Compound, Symmetry, Case, expt., Method, Remark, Result
ordered W0.5Mo0.5N, P3m1, +2% biaxial strain in the (10-10) plane, -, revPBE, doubtful, mean Fermi speed 3.456 10⁵ m/s
NiAs-type aluminium phosphide, -, -0.5% biaxial strain in the (0001) plane, "unstrained AlP (cubic, F-43m): density = 2.4 g/cm³ (300 K)", DFT (PBEsol), -, cell parameter a 3.552 Å; c-axis length 5.772 Å; volumetric mass density 3.051 g/cm³; average nearest-neighbor distance ⟨dNN⟩ 2.508 Å; minimum distance from P to its nearest neighbors 2.508 Å; largest P–ligand distance in the first coordination shell 2.508 Å
Al4NiRhIr2, P4mm, +1.5% biaxial strain in the (001) plane, -, DFT (PBE), -, perpendicular strain ε⊥ along the (001) normal -2.046 %
TiSiC2, R3m, -2% uniaxial strain along [0001], -, TASK, -, "computed direct gap Eg,dir 2.039 eV"
TiNbSr2O6, I4/m, -, -, DFT (PBE), -, DOS near EF (about ±0.2 eV) 0.223 states/eV per atom
HfW3S8, P-6m2, -, -, GFN1-xTB (tight binding), -, lowest ω_opt(Γ) (< 0 if imaginary) 15.24 cm-1
ordered Al0.125In0.125Ga0.75Sb, F-43m, at 1.5 GPa, -, r2SCAN meta-GGA, -, cell parameter a 12.28 Å; volumetric mass density 5.504 g/cm³; average nearest-neighbor distance ⟨dNN⟩ 2.647 Å; minimum distance from Al to its nearest neighbors 2.665 Å; largest Al–ligand distance in the first coordination shell 2.665 Å; volumetric strain -2.647 %
PdBi2, I4/mmm, -1.2% uniaxial strain along [110], "unstrained PdBi2 (β, I4/mmm): band gap = 0 eV (a metal, no gap)", optB88-vdW, -, computed band gap Eg 0.00 eV
Pd2Pt2Co3, I4/mmm, -, -, DFT (PBE), -, "volumetric mass density 13.60 g/cm³; average nearest-neighbor distance ⟨dNN⟩ 2.584 Å; cell parameter a 2.708 Å; c-axis length 25.97 Å; ⟨dNN⟩ (Pd site, 12-fold coordination) 2.789 Å"
NbPb3PO8, R3m, -, -, rev-vdW-DF2, -, formation enthalpy -2.04 eV atom⁻¹
GeSiN2O, Cc, -3% biaxial strain in the (010) plane, -, HSE06@PBE, -, "computed direct gap Eg,dir 5.888 eV"
Sr2OTe, R-3m, -, -, r2SCAN meta-GGA, -, CBM effective mass 0.44 m₀
ZnCaF4, Cmmm, -, -, DFT (PBEsol), -, cell parameter a 6.890 Å; b-axis lattice constant 7.057 Å; c-axis length 3.347 Å; volumetric mass density 3.704 g/cm³; average nearest-neighbor distance ⟨dNN⟩ 2.064 Å
ordered ZnSi0.5Ge0.5Sb2, Pc, -, -, MACE-MPA-0 (machine-learned potential), without LO-TO splitting, top zone-centre optical mode 312 cm-1
Al3Co, Pm-3m, +1.5% uniaxial strain along [111], -, MEAM (force field), without LO-TO splitting, top zone-centre optical mode 403 cm-1
Al2RhLi, Fm-3m, on the lattice of LiRhGa2, -, DFT (PBE), -, "average nearest-neighbor distance ⟨dNN⟩ 2.633 Å; ⟨dNN⟩ (Al site, 8-fold coordination) 2.633 Å"
Al2LuYO6, I-42m, at 10 GPa, -, r2SCAN meta-GGA, -, average volume per atom 9.5 Å3/atom
ordered W0.5Mo0.5STe, P3m1, -, -, rev-vdW-DF2, -, cell parameter a 3.348 Å; c-axis length 13.28 Å; volumetric mass density 7.715 g/cm³; average nearest-neighbor distance ⟨dNN⟩ 2.532 Å; minimum distance from S to its nearest neighbors 2.434 Å; largest S–ligand distance in the first coordination shell 2.440 Å
TiTaC2, P4/mmm, -, -, optB88-vdW, -, average volume per atom 10.7 Å3/atom
Hf4S7Se, P3m1, -0.75% biaxial strain in the (0001) plane, -, MACE-MPA-0+D3(BJ) (machine-learned potential), -, average volume per atom 21.6 Å3/atom
PbSi2N4, Imma, -, -, GFN1-xTB (tight binding), -, lowest ω_opt(Γ) (< 0 if imaginary) 82.09 cm-1
PtVTe4, P2/m, +2.4% biaxial strain in the (001) plane, -, DFT (PBEsol), -, largest V–ligand distance in the first coordination shell 2.719 Å; perpendicular strain ε⊥ along the (001) normal -2.505 %
10H-SiC, P3m1, +1.2% biaxial strain in the (0001) plane, unstrained SiC (P3m1): volume = 10.34 Å³/atom (diffraction), SevenNet-l3i5 (machine-learned potential), -, average volume per atom 10.7 Å3/atom
copper gallium telluride, P4/mmm, -, -, r2SCAN meta-GGA, -, DOS near EF (about ±0.2 eV) 0.456 states/eV per atom; mean Fermi speed 7.696 10⁵ m/s; energy relative to the I-42d phase 266.1 meV/atom